First-principles data

GeSiC2 [P3m1] | HSE06@PBE | calculated band gap 2.6 eV
cubic K2SeBr6 [No. 225], +0.75% (001) biaxial strain | PBEsol | volume 31 Å³ per atom [experimental value: unstrained K2SeBr6 (Fm-3m): volume = 30.91 Å³/atom (diffraction)]
orthorhombic VMo3S8 [No. 25], +1% biaxial strain in (010), no Poisson relaxation | PBE+D3(BJ) | density of states within about 0.4 eV of the Fermi level 0.241 states/eV per atom | energy relative to the unstrained cell 2.909 meV/atom | mean in-plane stress, positive in tension 2.654 GPa
cubic In4ZnCdO8 [No. 216], external pressure of 20 GPa | r2SCAN | lattice constant a 8.780 Å | density 7.507 g/cm³ | mean distance to the nearest neighbour 2.048 Å
ZrTi7N8 [P2/m], +3.6% uniaxial strain along [001], other dimensions held | MACE-MPA-0 (machine-learned potential) | energy relative to the unstrained cell 15.75 meV/atom | uniaxial stress, positive in tension 13.84 GPa
monoclinic SnSi3C2Ge2 [No. 8], under uniaxial strain of -2% in the [100] direction | PBE | calculated band gap 0.0 eV
monoclinic MoHfTi2C4 [No. 12] | LDA | density of states within about 0.2 eV of the Fermi level 0.338 states/eV per atom
Ca2Mn3O8 [C2/m] | PBE+U | lattice constant a 11.09 Å | lattice constant b 5.938 Å | lattice constant c 5.025 Å | β of the conventional cell 109.7 ° [experimental value: a = 11.023, b = 5.846, c = 4.943 Å (300 K, neutron powder diffraction, on the paper's own axes)]
TiSiC2 [R3m] | PBE | density 3.294 g/cm³ | mean distance to the nearest neighbour 1.758 Å | lattice constant a 3.160 Å | lattice constant c 17.48 Å | mean distance from the Ti site to its 3 nearest neighbours 2.021 Å
trigonal ordered Ga0.5Al0.5N [No. 156], -1% (11-20) biaxial strain | SevenNet-0 (machine-learned potential) (remark: without LO-TO splitting) | highest zone-center phonon frequency 671 cm⁻¹
rhombohedral PbGe2C [No. 160] | MACE-MPA-0 (machine-learned potential) | bulk modulus 55 GPa
orthorhombic ordered Ni2Ge0.5Si0.5 [No. 26] | PBEsol | longest distance from Si to its first shell of neighbours 2.722 Å
wurtzite AlN, -2.25% strain along the [11-20] axis, no transverse cell relaxation | r2SCAN+D3(BJ) | calculated smallest direct gap 5.033 eV [experimental value: unstrained AlN (wurtzite, P63mc): band gap = 6.2 eV (300 K, direct)]
cubic Sc4ZnCdO8 [No. 216], external pressure of 20 GPa | PBEsol | volume 11 Å³ per atom
YGa2N3 [P-3m1] | PET-MAD-S 1.6 (machine-learned potential) | volume 11 Å³ per atom
Ga2Al2NSb3 [P-4m2] | PBEsol | calculated band gap 0.0 eV
CaMgPt3O8 [R3m] | LDA | density 8.231 g/cm³ | mean distance to the nearest neighbour 2.034 Å | lattice constant a 6.112 Å | lattice constant c 14.55 Å | mean distance from the Mg site to its 6 nearest neighbours 2.180 Å
orthorhombic VTaTi2ZrN5 [No. 44], under uniaxial strain of -1.5% in the [001] direction | PBE | volume 10 Å³ per atom
WSSe, freestanding sheet, +1% uniaxial strain along the shortest lattice vector | r2SCAN | lattice constant a 3.281 Å | lattice constant b 5.601 Å | mean distance to the nearest neighbour 2.446 Å | height between the outermost atoms 3.421 Å | shortest distance from S to its first shell of neighbours 2.400 Å | longest distance from S to its first shell of neighbours 2.414 Å
orthorhombic V2NbTaN4 [No. 25] | PBE | volume 10 Å³ per atom
tetragonal GaAl2As3 [No. 119] | PBE (remark: without LO-TO splitting) | highest zone-center phonon frequency 374 cm⁻¹
trigonal CaMg2PBi [No. 156], +1.2% (11-20) biaxial strain | WC (remark: doubtful) | mean electron effective mass 0.12 electron masses
CV2 [P-3m1], +0.75% biaxial strain in the (0001) plane | PBEsol | strain normal to the (0001) plane -0.339 %
Mo2Se3Te [P3m1], -1% uniaxial strain along [11-20] | GW (G0W0@LDA) (remark: doubtful) | calculated band gap 0.5 eV [experimental value: Mo2Se3Te (alloy, P63/mmc): optical gap = 1.42 eV (1 layer, photoluminescence peak)]
hexagonal ordered In0.5Ga0.5S [No. 187] | PBE+D3(BJ) | lattice constant a 3.728 Å | lattice constant c 15.72 Å | density 4.364 g/cm³ | mean distance to the nearest neighbour 2.441 Å | shortest distance from Ga to its first shell of neighbours 2.382 Å | longest distance from Ga to its first shell of neighbours 2.453 Å
tetragonal TaFeBa2O6 [No. 123], under uniaxial strain of +2.4% in the [100] direction | PBE (remark: not the ground state) | density of states within about 0.2 eV of the Fermi level 0.236 states/eV per atom | spin polarisation near the Fermi level -57.26 % | largest spin moment on one atom 3.604 μB | energy relative to the unstrained cell 5.232 meV/atom | uniaxial stress, positive in tension 5.106 GPa
γ-Y2Si2O7 | PBE | shear modulus (Hill average) 62.64 GPa | Young's modulus (Hill average) 162.2 GPa | energy relative to the P21/m structure -7.48 meV/atom | Poisson's ratio (Hill average) 0.295 | longitudinal speed of sound in a polycrystal 7.378 km/s [experimental value: shear modulus = 61 GPa (γ, ceramic), Young's modulus = 155 GPa (γ, ceramic), Poisson's ratio = 0.27 (γ, ceramic)]
monoclinic Sn2WFe [No. 4] | PBEsol | net magnetic moment 0.5 μB per atom
tetragonal SnCsIBr2 [No. 123] | PBEsol (remark: doubtful: the gap is so narrow that the bands may be crossed or inverted) | calculated band gap 0.1 eV [experimental value: SnCsIBr2 (alloy, Pm-3m): band gap = 1.65 eV (optical absorption onset)]
hexagonal MoSSe [No. 187], under uniaxial strain of -1% in the [0001] direction | LDA | energy relative to the unstrained cell 0.371 meV/atom | uniaxial stress, positive in tension -0.590 GPa
hexagonal AlScIn2O6 [No. 187] | rSCAN | calculated band gap 2.8 eV
rhombohedral SnPbSe2 [No. 166] | HSEsol | calculated smallest direct gap 0.285 eV